formula & space group & case & experiment & method & calculated band-gap energy [eV] \\
\hline
In₂Ga₂P₃As & Fmm2 & - & - & QSGW & 1.74 \\
TiSe₂Cl₂ & P1̄ & in the unit cell of ZrSe₂Cl₂ & - & GLLB-SC & 1.41 \\
Al₂AsSb & P4̄m2 & under uniaxial strain of -0.5% in the [110] direction & - & DD-PBE0 & 1.13 \\
tungsten diselenide & P4₂/mnm & - & WSe2 (2H, P63/mmc): band gap = 1.3 eV (time-resolved ARPES) & AM05 & 0.00 \\
SrSiTeO₆ & P6̄c2 & - & - & DD-r2SCANH & 7.12 \\
lithium indium diselenide & I4₁/amd & - & LiInSe2 (orthorhombic, Pna21): band gap = 2.86 eV (direct) & HSE06@PBE & 1.02 \\
Pt₃Sn & P6₃/mmc & - & - & optPBE-vdW & 0.00 \\
NaInS₂ & I4̄2d & - & NaInS2 (R-3m): band gap = 2.3 eV & GW (G₀W₀@r2SCAN) & 3.64 \\
Ca₂Mg₂Si₃Ge₃ & Pm & - & - & HSE & 0.00 \\
chalcopyrite copper gallium sulfide & I4̄2d & - & band gap = 2.5 eV (chalcopyrite, 298 K, direct) & evGW0@PBEsol & 1.88 \\
Cd4ZnS4Se & R3m & +3.6% biaxial strain in the (0001) plane, other dimensions held & - & rev-vdW-DF2 & 0.67 \\
MgPt2Al & I4/mmm & - & - & LDA (VWN) & 0.00 \\